UB<sub>2</sub> (P6/mmm, hexagonal) by r2SCAN, corrected for spin-orbit coupling -> ΔE<sub>f</sub> -0.63 eV atom⁻¹; vs experimental value: formation enthalpy -39.3 kcal/mol (298 K)
monoclinic GeP (C2/m), on the r2SCAN+rVV10 structure by PBE0 (remark: it relaxed far from the starting structure) -> theoretical minimum direct energy gap 1.93 eV; vs experimental value: band gap 0.9 eV
Fe<sub>2</sub>SiO<sub>4</sub> olivine by revPBE -> spin magnetic moment μ<sub>S</sub> on the iron atom 3.36 Bohr magnetons; vs experimental value: ordered moment 4.27 μB (olivine, for Fe, 40 K, neutron powder diffraction)
Zn2SiO4 (R-3) by r2SCAN+D3 -> a 13.899 Å, unit-cell parameter c 9.269 Å; vs experimental value: a = 13.94, c = 9.309 Å (willemite (phenacite type), 298 K, X-ray diffraction)
δ-Y<sub>2</sub>S<sub>3</sub> by revPBE -> volume per atom 24.6 Å3/atom; vs experimental value: volume 23.57 Å³/atom (293 K, diffraction)
Nb by DFT (LDA) -> magnetic moment 0.00 μB/atom
Mg<sub>7</sub>Si<sub>4</sub>O<sub>14</sub>(OH)<sub>2</sub> (C2, monoclinic) by DFT-HSE06 -> rigidity modulus μ of the isotropic aggregate 92.9 GPa, isotropic Young's modulus 229 GPa, isotropic Poisson ratio ν 0.233
rhombohedral CrBr<sub>3</sub> by LAK -> a 6.452 Å, unit-cell parameter c 18.669 Å; vs experimental value: a = 6.308, c = 18.35 Å (hexagonal axes)
monoclinic Li<sub>2</sub>ZrO<sub>3</sub> by rVV10 -> volume per atom 10.4 Å3/atom
brucite Mg(OH)<sub>2</sub> by DFT-PBE -> high-frequency relative permittivity 2.60; vs experimental value: electronic permittivity 2.5 (brucite, single crystal, along c, square of measured refractive index)
Tl<sub>3</sub>PS<sub>4</sub> (Pnma, orthorhombic) by optB86b-vdW -> a 8.790 Å, b lattice parameter 10.784 Å, unit-cell parameter c 9.025 Å; vs experimental value: a = 8.733, b = 10.849, c = 8.959 Å (diffraction, on the paper's own axes)
Nb2AlC MAX phase (P63/mmc) by LAK -> stiffness matrix element C33 308 GPa, stiffness matrix element C44 145 GPa, stiffness matrix element C66 107 GPa
Rb<sub>4</sub>Ge(P<sub>2</sub>S<sub>6</sub>)<sub>2</sub> (C2/c, monoclinic) by r2SCAN0 -> theoretical band-gap energy 4.30 eV; vs experimental value: Rb4Ge(P2S6)2 (monoclinic): band gap 3.0 eV
C14 Laves phase NbFe<sub>2</sub> (P6<sub>3</sub>/mmc, hexagonal) by DFT-r2SCAN -> crystal cohesive energy 5.28 eV atom⁻¹
ScAu2 (I4/mmm) by DFT-HSE06 -> a 3.553 Å, unit-cell parameter c 8.733 Å; vs experimental value: a = 3.508, c = 8.725 Å (MoSi2 type)
AuBe5-type ZrNi5 (F-43m) by vdW-DF2 -> compressional wave velocity v<sub>p</sub> 5.51 km/s, shear sound velocity 2.90 km/s, θ<sub>D</sub> 405 K; vs experimental value: Debye temperature 485 K (AuBe5 type)
Lu2O3 (Ia-3) by HSEsol -> K<sub>0</sub> 169 GPa; vs experimental value: bulk modulus 139 GPa (293 K)
Ru2Ge3 (P-4c2) by optB86b-vdW -> ΔE<sub>f</sub> -0.33 eV atom⁻¹
ZnAl2O4 spinel (Fd-3m) by vdW-DF3-opt2 -> K<sub>0</sub> 199 GPa; vs experimental value: bulk modulus 201.7 GPa
alpha-CsCl by optB86b-vdW -> compressional wave velocity v<sub>p</sub> 2.96 km/s, shear sound velocity 1.72 km/s, θ<sub>D</sub> 175 K; vs experimental value: longitudinal speed of sound 2.82 km/s (CsCl type, 286 K, Hill average from single-crystal constants, ultrasonic pulse), transverse speed of sound 1.594 km/s (CsCl type, 286 K, Hill average from single-crystal constants, ultrasonic pulse), Debye temperature 174 K (CsCl structure, calorimetric, near 0 K, low-temperature specific heat)
half-Heusler MnNiSb by optB88-vdW -> theoretical band-gap energy 0.00 eV; vs experimental value: band gap 0 eV (C1_b half-Heusler, metallic, no gap)
hexagonal Na<sub>3</sub>Sb (P6<sub>3</sub>/mmc, hexagonal), geometry: r2SCAN-rVV10 by TASK -> theoretical minimum direct energy gap 2.25 eV; vs experimental value: band gap 1.1 eV (α)
Fe<sub>2</sub>BP<sub>3</sub>O<sub>12</sub> (P6<sub>3</sub>/m, hexagonal) by r2SCAN+rVV10 -> spin magnetic moment μ<sub>S</sub> on the iron atom 3.92 Bohr magnetons
D024 ZrPd<sub>3</sub> (P6<sub>3</sub>/mmc, hexagonal) by PBE0 -> ΔE<sub>f</sub> -0.99 eV atom⁻¹; vs experimental value: formation enthalpy -0.875 eV per atom
MnBr<sub>2</sub> (P-3m1, trigonal) by optB88-vdW (remark: in its own antiferromagnetic order) -> magnetic moment 0.00 μB/atom
diaspore (AlO(OH)) (Pnma) by DFT-HSE06 -> theoretical band-gap energy 7.67 eV
RhGa<sub>3</sub> (P4<sub>2</sub>/mnm, tetragonal) by DFT-PBEsol -> a 6.462 Å, unit-cell parameter c 6.542 Å; vs experimental value: a = 6.481, c = 6.527 Å (powder XRD)
D022 VNi3 (I4/mmm) by DFT-HSE06 -> spin magnetic moment μ<sub>S</sub> on the vanadium atom 0.00 Bohr magnetons, spin magnetic moment μ<sub>S</sub> on the nickel atom 0.00 Bohr magnetons
rock salt CaSe (Fm-3m, cubic) by HSEsol -> volume per atom 25.4 Å3/atom
CsOs2O6 (Fd-3m) by r2SCAN+D4 -> a 10.139 Å; vs experimental value: a = 10.149 Å (β-pyrochlore)
KB3O5 (P21/c) by DFT-PBE -> volume per atom 12.6 Å3/atom
Na<sub>2</sub>O (Fm-3m, cubic) by PBE0 -> theoretical band-gap energy 4.18 eV